As measured, LaOCl (P4/nmm) has a formation enthalpy of -243.9 kcal/mol (298 K).
Task: estimate the revTPSS result for tetragonal LaOCl (space group P4/nmm).
Answer: formation energy -3.23 eV/atom

In the lab, V2O3 (R-3c) shows a shear modulus of 81.2 GPa (α-Al2O3 type (trigonal), single crystal, 298 K, Hill average, ultrasonic pulse), a Poisson's ratio of 0.294 (α-Al2O3 type (trigonal), single crystal, 298 K, Hill average, ultrasonic pulse), a C11 of 216 GPa (trigonal, single crystal, 293 K, ultrasonic), a C12 of 71 GPa (trigonal, single crystal, 293 K, ultrasonic) and a C13 of 148 GPa (trigonal, single crystal, 293 K, ultrasonic).
Task: estimate the DFT-LDA result for corundum-type V2O3 (space group R-3c).
Answer: isotropic shear modulus 111 GPa, isotropic Young's modulus 292 GPa, isotropic Poisson's ratio 0.311, elastic constant C11 358 GPa, elastic constant C12 164 GPa and elastic constant C13 216 GPa

In the lab, ZrCo (Pm-3m) shows a volume of 16.09 Å³/atom (diffraction).
Q: What does vdW-DF-cx give for B2 zirconium cobalt?
A: The volume is 15.5 Å³/atom.

Measurements on ReCl3 (R-3m) find a volume of 26.13 Å³/atom (diffraction).
Q: What does optB86b-vdW give for trirhenium nonachloride (space group R-3m)?
A: The volume is 25.5 Å³/atom.

Task: estimate the r2SCAN meta-GGA result for hexagonal Laves phase ScOs₂.
Answer: formation energy -0.44 eV/atom

When Pd3P2S8 (P-3m1) is measured, a = 6.836, c = 7.239 Å (trigonal, single crystal).
Task: estimate the HSE06 hybrid DFT result for palladium thiophosphate (space group P-3m1).
Answer: lattice constant a 7.221 Å and lattice constant c 7.517 Å

When NbCo3 (phase not stated) is measured, the formation enthalpy is -14.1 kcal/mol (298 K).
Task: estimate the DFT (PBE) result for NbCo₃ (space group P6₃mc).
Answer: formation energy -0.11 eV/atom

Task: estimate the HSE06 hybrid DFT result for RbBa2P5O15 (space group Pc).
Answer: calculated least direct gap 7.13 eV

Measurements on NdAlO3 (R-3c) find a static permittivity of 22.5 (rhombohedral, microwave frequencies).
Q: What does RPBE give for NdAlO3 (space group R-3c)?
A: The static dielectric constant is 30.8.

Experimentally, IrS2 (Pnma) has a formation enthalpy of -33 kcal/mol (298 K).
Task: estimate the DFT (PBEsol) result for iridium disulphide (space group Pnma).
Answer: formation energy -0.51 eV/atom

Q: What does revTPSS give for zirconium chloride (space group P2/c) (remark: it relaxed far from the starting structure)?
A: The calculated band gap is 3.92 eV.

Experiment gives BeO (P63mc) a C33 of 494 GPa (bromellite, 298 K), a C44 of 147.7 GPa (single crystal, 300 K) and a C66 of 152 GPa (single crystal).
Task: estimate the r²SCAN+D4 result for wurtzite beryllium monoxide (space group P6₃mc).
Answer: elastic constant C33 509 GPa, elastic constant C44 151 GPa and elastic constant C66 171 GPa

As measured, ZnFe2O4 (Fd-3m) has a C44 of 75.9 GPa (single crystal, 0 K, ultrasound velocity).
Task: estimate the HSE06+D3 result for franklinite (zinc iron oxide).
Answer: elastic constant C33 265 GPa, elastic constant C44 102 GPa and elastic constant C66 102 GPa

Task: estimate the AFQMC result for CaC2 (space group I4/mmm) (on the r2SCAN structure).
Answer: cohesive energy 5.80 eV per atom

Q: What does optB88-vdW give for Cr2AlC MAX phase (space group P63/mmc)?
A: The elastic constant C33 is 344 GPa, the elastic constant C44 is 128 GPa and the elastic constant C66 is 135 GPa.

Experimentally, Co2FeGa (Fm-3m) has a = 5.737 Å (L2_1).
Q: What does r2SCAN meta-GGA give for L21 Co₂FeGa?
A: The lattice constant a is 5.669 Å.

As measured, LaCu2 (P6/mmm) has a = 4.346, c = 3.82 Å (300 K, powder X-ray diffraction).
Q: What does HSE06 hybrid DFT give for LaCu₂ (space group P6/mmm)?
A: The lattice constant a is 4.367 Å and the lattice constant c is 3.854 Å.

Task: estimate the revPBE+D3 result for jadarite (NaLiHSiB₃O₈).
Answer: bulk modulus 66 GPa

Task: estimate the HSE06 hybrid DFT result for KAg₂SbS₃ (space group P-1).
Answer: calculated band gap 2.71 eV

Task: estimate the HSE06+D3 result for defect chalcopyrite zinc gallium sulfide.
Answer: calculated least direct gap 3.69 eV

Experiment gives NiCr2O4 (Fd-3m) a formation enthalpy of -1375.7 kJ/mol, or -2.0369 eV/atom (cubic, 298 K).
Task: estimate the MS2 result for nickel(II) chromite (space group Fd-3m).
Answer: formation energy -1.97 eV/atom

In experiments on RbH2PO4 (I-42d), a = 7.58, c = 7.28 Å (H2_2 (KH2PO4 type)).
Q: What does r²SCAN0 give for paraelectric rubidium dihydrogen orthophosphate (space group I-42d)?
A: The lattice constant a is 7.532 Å and the lattice constant c is 7.243 Å.

In the lab, ZnO (P63mc) shows a longitudinal speed of sound of 6.4 km/s (300 K), a transverse speed of sound of 3 km/s and a Debye temperature of 415 K.
Task: estimate the vdW-DF-cx result for wurtzite zinc monoxide (space group P6₃mc).
Answer: longitudinal speed of sound 5.82 km/s, transverse speed of sound 2.61 km/s and Debye temperature 384 K

Q: What does HSE06 hybrid DFT give for zincochromite (zinc chromite) (on the r2SCAN structure) (remark: on the structure from r²SCAN)?
A: The electronic permittivity is 4.36.